DFT results

Compound & Symmetry & experimental value & Theory & V/N [A^3/atom] \\
\hline
Fe$_{2}$Mn & Fd$\bar{3}$m & - & r2SCAN & 13.0 \\
AuRa$_{2}$P & Fm$\bar{3}$m & - & r2SCAN & 33.1 \\
NiLiO$_{2}$ & C2/m & - & HSE06 & 8.3 \\
Mg$_{5}$Si$_{3}$ & P6$_{3}$/mcm & - & r2SCAN & 19.3 \\
Cu2Be7SnTe10 & P-421m & - & r2SCAN & 24.4 \\
Al$_{12}$RaO$_{19}$ & P6$_{3}$mc & - & r2SCAN & 9.5 \\
tolbachite (CuCl$_{2}$) & - & volume 21.92 Å³/atom (diffraction) & r2SCAN & 22.9 \\
NbMoSi4P8 & Pm & - & r2SCAN+D4 & 18.9 \\
MgKBr$_{3}$ & Cmcm & - & r2SCAN+rVV10 & 27.5 \\
Cs6CdPb8 & Pa-3 & - & r2SCAN+rVV10 & 51.8 \\
Y$_{3}$Ge$_{7}$ & Cmmm & - & r2SCAN & 20.7 \\
Ir$_{8}$V$_{3}$NbSc$_{4}$Sb$_{8}$ & P$\bar{4}$ & - & r2SCAN & 19.7 \\
Gd3Si3B & Imm2 & - & r2SCAN & 19.3 \\
TiCdO$_{3}$ & Pnma & TiCdO3 (Pna21): volume 11.03 Å³/atom (diffraction) & r2SCANh & 10.9 \\
Mg2HgIn2SnGe2P8 & P-4 & - & r2SCAN & 23.8 \\
V$_{4}$Hf$_{3}$O$_{16}$ & P$\bar{1}$ & - & r2SCAN+U & 11.1 \\
Al$_{5}$GaMgSc & P4/mmm & - & PBEsol & 17.0 \\
ordered Ge$_{0.2}$Si$_{0.8}$C & I$\bar{4}$ & - & r2SCAN & 10.6 \\
Mo$_{2}$VCa$_{2}$RbCs$_{2}$O$_{12}$ & C2/c & - & r2SCAN & 19.5 \\
full-Heusler TiFe$_{2}$Ge & - & - & r2SCAN & 11.8 \\
BaPbAl4O8 & Pm & - & r2SCAN & 14.5 \\
Na$_{4}$C$_{4}$As & R$\bar{3}$m & - & r2SCAN & 19.1 \\
Er2O2(SO4) & C2/c & - & r2SCAN & 11.4 \\
RbMo3Te3 & P63/m & - & r2SCAN & 28.7 \\
Be$_{3}$Zn$_{2}$Si$_{5}$N$_{10}$ & Pc & - & HSE06 & 9.1 \\
Mg$_{3}$B$_{2}$O$_{2}$ & P$\bar{3}$m1 & - & rev-vdW-DF2 & 9.6 \\
MoK$_{3}$O$_{4}$ & P$\bar{1}$ & - & r2SCAN+U & 17.3 \\
WTa$_{8}$ & P$\bar{3}$1m & - & r2SCAN & 17.8 \\
Cd$_{3}$Pt$_{2}$Na & P6/mmm & - & r2SCAN & 21.5 \\
A15 SnTa$_{3}$ & - & volume 18.36 Å³/atom (diffraction) & r2SCAN & 18.5 \\
Sb2OSe2 & C2/m & - & HSE06+D3 & 22.1 \\
Zr$_{4}$CN$_{3}$ & P3m1 & - & r2SCAN & 12.3 \\